DFT results

PET-OMat-S (machine-learned potential) gives Ge4 Mn1 Ta1 [No. 12] a mean atomic volume of 15.4 Å3/atom.
MACE-MPA-0 (machine-learned potential) gives ordered Sn₀.₂Si₀.₁Ge₀.₇ [No. 8] a mean atomic volume of 25.1 Å3/atom.
PBE+D3 gives As1 Ga4 N3 [No. 215] a mean atomic volume of 14.4 Å3/atom.
PET-OMat-S (machine-learned potential) gives Ti2SiGe3 [C2] a mean atomic volume of 15.7 Å3/atom.
MEAM (force field) gives fcc Cu a mean atomic volume of 11.8 Å3/atom. When Cu (Fm-3m) is measured, the volume is 11.83 Å³/atom (diffraction).
DFT-PBEsol predicts that Cd1 La2 O6 Sn1 [No. 14] has a mean atomic volume of 14.1 Å3/atom.
DFT-PBE gives Ga4 Li2 Pt1 Rh1 [No. 166] a mean atomic volume of 14.4 Å3/atom.
PET-OMAD-S (machine-learned potential) gives Bi1 O4 V1 [No. 125] a mean atomic volume of 12.5 Å3/atom. When Bi1 O4 V1 (Pbcn) is measured, the volume is 13.44 Å³/atom (diffraction).
DFT-PBEsol gives Bi2O2Te [I4/mmm] a mean atomic volume of 19.9 Å3/atom.
PET-MAD-S 1.6 (machine-learned potential) gives C54 TiSi2 [Fddd] a mean atomic volume of 13.9 Å3/atom. In the lab, TiSi2 (Fddd) shows a volume of 14.14 Å³/atom (diffraction).
DFT-PBEsol predicts that ordered W₀.₆Mo₀.₄ [No. 12] has a mean atomic volume of 15.6 Å3/atom.
DFT-PBEsol gives C1 Ge2 Si5 Sn2 [No. 44] a mean atomic volume of 20.8 Å3/atom.